Formula  Space group  System  lab value  Method  Remark  Result
Pt4Cu3Sn  I4/mmm  -  -  r²SCAN  -  density of states N(E) averaged over approximately EF ± 0.4 eV 0.347 states/eV per atom
Au5Sn2Sb2  C2/m  (010) surface, 4.4 Å film  -  r²SCAN  doubtful: the cells may differ in a second way, such as a distortion that only some of them made, so their differences needn't come from the stated change  E_vac − EF 4.71 eV
monoclinic In6Pd6Sr  C2/m, monoclinic  V_In⁰ (site 1 of 3), 26-atom cell  -  r²SCAN  -  density of states N(E) averaged over approximately EF ± 0.4 eV 0.425 states/eV per atom
(110) tetragonal NiRuSb2Ti2 surface  I-42d, tetragonal  6.3 Å film  -  HISS  -  calculated lowest direct band-gap energy E_dir 0.698 eV
(100) orthorhombic Cd4HgSSe4 surface  Imm2, orthorhombic  6.4 Å film  -  PBEsol  -  γ_surf 0.35 J/m²
(010) monoclinic AsMo2S2 surface  P2_1/m, monoclinic  9.5 Å film  -  HISS  -  calculated Eg 0.00 eV
monoclinic As3Ga6NP2  C2, monoclinic  Ga_As⁰ (site 1 of 3), 36-atom cell  -  r²SCAN  -  calculated HOMO-LUMO gap 0.000 eV
HfTiGe  P-62m  (10-10) surface, 6.1 Å film  -  PBEsol  -  γ_surf 2.49 J/m²
B4P3N  Imm2  -  -  rev-vdW-DF2  -  maximum phonon frequency at Γ (simulation cell) 1149 cm⁻¹
HgZn4S3Te2  Cm  (010) surface, 4.1 Å film  -  HSE06  -  calculated lowest direct band-gap energy E_dir 3.163 eV
tetragonal AlZn3  I4/mmm, tetragonal  Ge_Al, 1 in 8  -  r2SCAN+D3(BJ)  -  density of states N(E) averaged over approximately EF ± 0.4 eV 0.299 states/eV per atom
tetragonal ditantalum silicide (Ta2Si)  I4/mcm, tetragonal  Rh_Si, 1 in 8  -  PBEsol  -  density of states N(E) averaged over approximately EF ± 0.4 eV 0.600 states/eV per atom
(11-20) rhombohedral In4P4SZn surface  R3m, rhombohedral  6.2 Å film  -  r²SCAN  -  γ_surf 0.71 J/m²
gray As  R-3m  sheet, 2 layers  bulk As (Cmce): band gap = 0.29 eV (quoted from a scanning tunnelling study)  r2SCAN+D3(BJ)  -  calculated lowest direct band-gap energy E_dir 1.899 eV
BaSrPdGa  R3m  -  -  PBEsol  -  elastic modulus C44 1.61 GPa
monoclinic FeHf5Sb2  C2/c, monoclinic  Zn_Fe, 1 in 4  -  r²SCAN  -  density of states N(E) averaged over approximately EF ± 0.4 eV 0.820 states/eV per atom